First-principles data

[r2SCAN+rVV10] BiSeBr (P3m1): average volume per atom = 31.6 Å³/atom
[r2SCAN+rVV10] Hg2CdSe2I2 (P-4m2, tetragonal): average volume per atom = 33.7 Å³/atom
[r²SCAN] lithium palladium hydride Li2PdH3 (Immm, orthorhombic): average volume per atom = 9.1 Å³/atom
[r2SCAN+rVV10] Sr2AgPBr2 (R-3m): average volume per atom = 29.3 Å³/atom
[r2SCAN+rVV10] lithium bismuth selenide LiBiSe2 (P4/mmm, tetragonal): average volume per atom = 24.1 Å³/atom
[r²SCAN] RbSeO2F (Pna21, orthorhombic), without spin polarization: average volume per atom = 18.3 Å³/atom
[r²SCAN] LuScNi2B8 (Amm2): average volume per atom = 9.0 Å³/atom
[r2SCAN+rVV10] indium sulfide In2S3 (Ia-3, cubic): average volume per atom = 22.8 Å³/atom; vs lab value: In2S3 (R-3c): volume 21.83 Å³/atom (diffraction)
[r2SCAN+rVV10] calcium silver vanadium oxide CaAgVO4 (Cmcm, orthorhombic): average volume per atom = 13.7 Å³/atom; vs lab value: CaAgVO4 (Pnma): volume 13.83 Å³/atom (diffraction)
[r²SCAN] CaCl2F12 (P4/nbm): average volume per atom = 13.7 Å³/atom
[GGA-PBEsol] lithium copper phosphide Li6Cu4P5 (I-4, tetragonal): average volume per atom = 14.0 Å³/atom
[r²SCAN] ZnSbAs (Pna21, orthorhombic): average volume per atom = 27.0 Å³/atom
[r²SCAN] RbNaPb2O3 (R32): average volume per atom = 21.6 Å³/atom
[LDA] scandium chromium carbide ScCrC2 (P63/mmc, hexagonal): average volume per atom = 9.8 Å³/atom
[r2SCAN+rVV10] SiH2 (Pnma): average volume per atom = 13.1 Å³/atom
[r2SCAN+rVV10] SbI3Cl8 (P-1, triclinic): average volume per atom = 31.1 Å³/atom; vs lab value: volume 31.29 Å³/atom (diffraction)
[r²SCAN] ZrCoAl intermetallic (P-62m, hexagonal): average volume per atom = 15.7 Å³/atom
[r²SCAN] Na2Al2O(BO3)2 (P-31c, trigonal): average volume per atom = 11.8 Å³/atom; vs lab value: volume 11.78 Å³/atom (diffraction)
[GGA-PBEsol] Li2Mo3Ir15 intermetallic (Cmmm, orthorhombic): average volume per atom = 13.9 Å³/atom
[r²SCAN] Rb2TlIBr2 (P-3m1, trigonal): average volume per atom = 36.7 Å³/atom
[r²SCAN] lutetium niobium oxide LuNbO4 (I41/amd, tetragonal): average volume per atom = 14.0 Å³/atom
[r2SCAN+rVV10] Ac3ZrSb3Te2 (P63/mcm, hexagonal): average volume per atom = 31.9 Å³/atom
[HSE06+D3] InSeCl (R3m, rhombohedral): average volume per atom = 25.6 Å³/atom
[r²SCAN] uranium molybdenum boride UMoB2 (Pnma, orthorhombic): average volume per atom = 12.9 Å³/atom